Computed values

According to MS2, TaNb2VO10 in Pm, no. 6 (remark: doubtful: it includes the strain energy of another functional's geometry) has a heat of formation of -2.67 eV per atom.

According to PBEsol, MnPtNi2 in Cmmm, no. 65 (remark: not the ground state) has a heat of formation of -0.10 eV per atom.

According to PW91, ordered ZnPbAs1.5P0.5 in R3m, no. 160 (remark: doubtful: it includes the strain energy of another functional's geometry) has a heat of formation of 0.02 eV per atom.

At the PBEsol level, NiAuIn in P3m1 shows a heat of formation of -0.09 eV per atom.

At the PBE level, ZrCuP in P-62m shows a heat of formation of -0.80 eV per atom.

According to PBE, Cr3Ga in Pm-3n, no. 223 (remark: doubtful: it includes the strain energy of another functional's geometry) has a heat of formation of -0.01 eV per atom. In experiments on it, the formation enthalpy is -47.2 kJ/mol (powder, 298 K, direct synthesis calorimetry).

At the LDA level, Li2Cl3 in R-3c shows a heat of formation of -1.46 eV per atom.

At the PBE level, LiOsSi2O6 in Fm-3m, no. 225 shows a heat of formation of -0.66 eV per atom.